Q: What does DFT (r2SCAN) give for orthorhombic CoB [#63]?
A: The calculated band gap is 0.00 eV.
Experiment gives CoB (Pnma) a band gap of 0 eV (a metal, no gap).

Q: What does DFT (r2SCAN) give for tetragonal TiGa2Sn2 [#123]?
A: The volume is 21.2 Å³/atom.

Q: What does DFT (r2SCAN) give for orthorhombic Sr2O(O3) [#63]?
A: The volume is 16.1 Å³/atom.
In the lab, Sr2O(O3) (I4/mmm) shows a volume of 13.76 Å³/atom (diffraction).

Q: What does the RPA on formation and cohesion (on r²SCAN's orbitals) give for cubic SrTiO3 [Pm-3m]?
A: The cohesive energy by the RPA is 6.10 eV per atom.

Q: What does r²SCAN+U give for triclinic Fe2O3 [#2]?
A: The volume is 11.0 Å³/atom.
Experiment gives Fe2O3 (R-3c) a volume of 10.06 Å³/atom (diffraction).

Task: estimate the DFT (r2SCAN) result for tetragonal In2N [#122].
Answer: energy of formation 0.20 eV/atom

Task: estimate the DFT (r2SCAN) result for tetragonal NiInC [#139].
Answer: density 6.34 g/cm³, energy above competing phases 413 meV/atom, cohesive energy 4.62 eV/atom and states at Fermi level 0.52 per eV per atom

Q: What does r²SCAN+rVV10 give for mattagamite (CoTe2)?
A: The net moment is 0.33 μB/atom.